Calculated properties

At the hybrid DFT (HSE06) level, a (001) film of Ti2Rh3 (about 8 Å thick, with Ir for the outermost Rh) shows a calculated band gap of 0.00 eV.
According to DFT (r2SCAN), a neutral Zr vacancy (14-fold site) in Zr6PdBi2 (space group P31m) (27-atom cell) has a largest shift of a host atom of 0.194 Å.
According to r2SCAN+SOC, Cu3In (100) (space group No. 139) (5.7 Å slab) has a work function of 4.37 eV.
According to SCAN+rVV10, a nanosheet of CuNb2Se6 (space group No. 12) (layer count 1) (remark: doubtful: it includes the strain energy of another functional's geometry) has a formation energy of -0.59 eV/atom.
At the DFT (r2SCAN) level, the v_Ni^0 defect in Fe2CoNi (space group No. 8) (relative to the pure elements, supercell of 36 atoms) (remark: doubtful: the cells may differ in a second way, such as a distortion that only some of them made, so their differences needn't come from the stated change) shows a formation energy of 1.64 eV.
At the rVV10 level, AgCrO3F (space group C2/m) (remark: doubtful) shows a mean electron effective mass of 2.80 m_e.
According to optB88-vdW, a neutral Cr vacancy in CrI3 (space group P-31m) (24-atom cell, Cr-rich) (remark: doubtful: it includes the strain energy of another functional's geometry) has a formation energy of 2.67 eV.
At the DFT (PBEsol) level, the (001) surface of ScPdP (space group Pnma) (3.7 Å film) shows a surface energy of 1.74 J/m2.
At the DFT (LDA) level, Bi2Sb2S2Te3Se (space group No. 8) shows a mean electron effective mass of 0.30 m_e.
According to hybrid DFT (HSE06), Sc5Ag4Si (space group No. 123) has a volume of 19.7 Å³/atom.
At the hybrid DFT (HSE06) level, P substituting for Se (site 4 of 4) in a sheet of Zr3TaSe8 (4.17% P) (remark: doubtful: this method may have relaxed the cell to another structure than the given one) shows a density of states within about 0.4 eV of the Fermi level of 0.065 states/eV per atom.
At the DFT (r2SCAN) level, the Ir_Mo^0 defect in TaMoIr2Co4 (space group No. 38) (periodic cell with 32 atoms) shows a mean outward shift of the defect site's first shell of neighbours of -0.009 Å and a largest shift of a host atom of 0.022 Å.
According to DFT (LDA), Ta3Nb2C2N3 (space group No. 156) has a density of states within about 0.4 eV of the Fermi level of 0.451 states/eV per atom.
According to r2SCAN+rVV10, SrNi2Si (100) (space group No. 59) (4.0 Å slab) has a work function of 3.38 eV.
According to DFT (r2SCAN), YbMn2Ge2 (space group No. 139) (remark: 4f moments left out) has a density of states within about 0.2 eV of the Fermi level of 0.448 states/eV per atom, a spin polarisation near the Fermi level of -35.52 % and a largest spin moment on one atom of 2.649 μB. Experiment gives YbMn2Ge2 (I4/mmm) an ordered moment of 3.03 μB (for Mn, at 10 K, by neutron diffraction, on a powder).
At the DFT (PBEsol) level, Co substituting for Fe in Sc2Fe3Ir (space group R-3m) (1 in 12) shows a lattice constant a of 4.834 Å, a lattice constant c of 12.59 Å, a mean distance from the doped site to its 6 nearest neighbours of 2.461 Å and a change in volume per atom of -0.183 %.
At the DFT (PBEsol) level, a neutral Pd vacancy in RhPd2In4 (space group I4/mmm) (28-atom cell, from the pure elements) shows a formation energy of 0.90 eV.
At the DFT (LDA) level, the v_Ag^0 defect (site 1 of 2) in Ba2Ag (space group No. 157) (periodic cell with 27 atoms) shows a density of states within about 0.4 eV of the Fermi level of 1.104 states/eV per atom.
At the r2SCAN+SOC level, Mo2Ir5Pt (space group Amm2) shows a density of states within about 0.4 eV of the Fermi level of 0.727 states/eV per atom.
According to HISS, the (100) surface of Pb7S5Se2 (space group P-1) (8.2 Å film) has an ionization energy of 5.30 eV.
At the HSE06+D3(BJ) level, a neutral Ar interstitial in LiH3NI (space group P21) (48-atom cell, from the pure elements) (remark: doubtful: it includes the strain energy of another functional's geometry) shows a formation energy of 0.82 eV.
According to hybrid DFT (HSE06), Cu2Ag4Au2Al (space group Cm) has a density of states within about 0.4 eV of the Fermi level of 0.243 states/eV per atom and an energy of mixing from Ag4Au4Al and Cu4Ag4Al in the Cm structure of -15.31 meV/atom.
At the hybrid DFT (HSE06) level, the Sc_Rh^0 defect (4-fold site) in Sc2Rh5CuB2 (space group No. 127) (relative to the pure elements, supercell of 40 atoms) (remark: doubtful: it includes the strain energy of another functional's geometry) shows a formation energy of 1.96 eV.
At the DFT (PBEsol) level, the Ni_Cu defect (site 2 of 3) in eta2-AlCu (1 in every 15 substituted) shows a substitution energy of -0.90 eV.
According to DFT (PBEsol), Sr3PdSn3Bi2 (10-10) (space group No. 189) (14.1 Å slab) has a density of states within about 0.2 eV of the Fermi level of 0.353 states/eV per atom.
At the AM05 level, the Ca_Pd defect in PdTe2 (space group No. 164) (1 in every 9 substituted) shows a density of states within about 0.4 eV of the Fermi level of 0.529 states/eV per atom.
According to hybrid DFT (HSE06), LaIr2GeP (space group No. 129) (remark: doubtful: it includes the strain energy of another functional's geometry) has a formation energy of -1.05 eV/atom.
At the SevenNet-0 (machine-learned potential) level, Ti4TaFe5 (space group No. 123) shows a lowest optical phonon at the zone centre (negative if imaginary) of 18.48 cm⁻¹.
At the MACE-MPA-0 (machine-learned potential) level, TaWCr2 (space group No. 225) shows a shear modulus (Hill average) of 82.70 GPa, a Young's modulus (Hill average) of 226.2 GPa, an elastic constant C11 of 469.3 GPa, an elastic constant C12 of 191.6 GPa, an elastic constant C44 of 57.66 GPa and a Poisson's ratio (Hill average) of 0.367.
According to rev-vdW-DF2, a (001) film of WMoIrAg (about 10 Å thick (on the ordered crystal's own axes)) has a work function of 4.48 eV.
At the PET-OMAD-S (machine-learned potential) level, Pt3Ag5 (110) (space group No. 123) (5.9 Å slab) shows a surface energy of 1.48 J/m2.
According to SevenNet-0 (machine-learned potential), the v_In^0 defect (site 1 of 7) in In7GaAsSb7 (space group No. 1) (relative to the pure elements, supercell of 48 atoms) has a formation energy of 1.22 eV.